Calculated properties

compound, symmetry, case, theory, remark, computed energy gap [eV], experimental value
Hf2ZrSnS8, "Pm, No. 6", "2D sheet, 2-layer slab", HSE06+D3(BJ), -, 1.67, -
SrNiTeO6(11-20) surface, "P312, No. 149", 10.0 Å slab, HSE06, "doubtful: the cells may be in different spin or electronic states, so their differences needn't come from the stated change", 2.07, -
ordered GaP0.4Sb0.6, "Imm2, No. 44", -, HSE06, -, 0.80, "GaP0.4Sb0.6 (alloy, zinc blende, F-43m): band gap 1.04 eV (film, 300 K, spectroscopic ellipsometry)"
Ti4GeC2Bi(11-20) surface, "P-6m2, No. 187", 7.9 Å slab, HSE06, -, 0.00, -
V3Cr2Ru(110) surface, "P4/mmm, No. 123", 4.1 Å slab, PBEsol, -, 0.00, -
SrMgLaIn(110) surface, "F-43m, No. 216", 11.2 Å slab, HSE03, -, 0.00, -
SrSnS2, "P2_1/m, No. 11", -, HSE06, -, 0.88, -
RhZnSb, "F-43m, No. 216", -, PBEsol+DMFT, -, 0.00, -
W4SeS7, Cm, -, SCAN, -, 1.13, -
CoSb2F12, "P-1, No. 2", -, HSE06, -, 4.47, -
MoCoNi2Si5(010) surface, "Imm2, No. 44", 7.6 Å slab, LDA, -, 0.00, -
Cs2NbSeCl5(100) surface, "I4mm, No. 107", 14.6 Å slab, GAM, -, 1.68, -
Pb2SnSSe2, "Imm2, No. 44", -, MS-PBEl, doubtful: the gap is so narrow that the bands may be crossed or inverted, 0.09, -
fergusonite LuNbO4(010) surface, -, 16.2 Å slab, HISS+SOC, -, 5.75, -
Mg5La4Y, P4/mmm, "(110) surface, 11.0 Å film", HSE06, -, 0.00, -
LaWN2, C2/m, -, HISS, -, 0.00, -
Ti3Te, "Pm-3n, No. 223", -, SG4, -, 0.00, -
Y3Co2Zn, P4/mmm, "(110) surface, 9.4 Å film", r2SCAN, -, 0.00, -
In3GaAl4SbAs7, "Pm, No. 6", -, HSE06, -, 0.71, -
WVO4(100) surface, "P-42_1m, No. 113", 9.4 Å slab, r2SCAN, -, 0.00, -
Sc2RuCo, "P4/mmm, No. 123", -, HISS, -, 0.00, -
MgBe2P2, P-3m1, -, HSEsol, -, 1.24, -
Rb2CuAuI4Br2, "Fmmm, No. 69", -, TPSS, -, 0.85, -
Ga4NP2As(11-20) surface, "P3m1, No. 156", 3.7 Å slab, PBEsol, -, 2.22, -